Calculated properties

Formula; Space group; System; Theory; Volume per atom [Å^3/atom]; observed
NbFe6Pb6; #191; -; SevenNet-0 (machine-learned potential); 18.7; -
Ni4AgCuSn2; #166; -; revPBE; 14.6; -
ThNi2; #191; -; LDA; 17.1; volume = 17.50 Å³/atom (diffraction)
MgZnO2; #6; -; rigid-ion Morse (force field); 9.3; -
TaWMoP3; #146; -; PBE; 15.0; -
Cr2ZrCN2; #107; -1.2% biaxial strain in the (001) plane; r2SCAN; 10.2; -
BaSrFeH6; #216; -; PBEsol; 12.2; -
Ti2NbVS8; #47; -; PBEsol; 18.7; -
GaAl3S4; #121; at 5 GPa; MACE-MPA-0 (machine-learned potential); 19.1; -
MoReTe4; #187; at 4 GPa; rVV10; 24.6; -
W4Mo; C2/m; -; PBE; 16.0; -
C; Fd-3m; +2% biaxial strain in the (110) plane; PBE; 5.9; unstrained C (Fd-3m): volume = 5.67 Å³/atom (diffraction)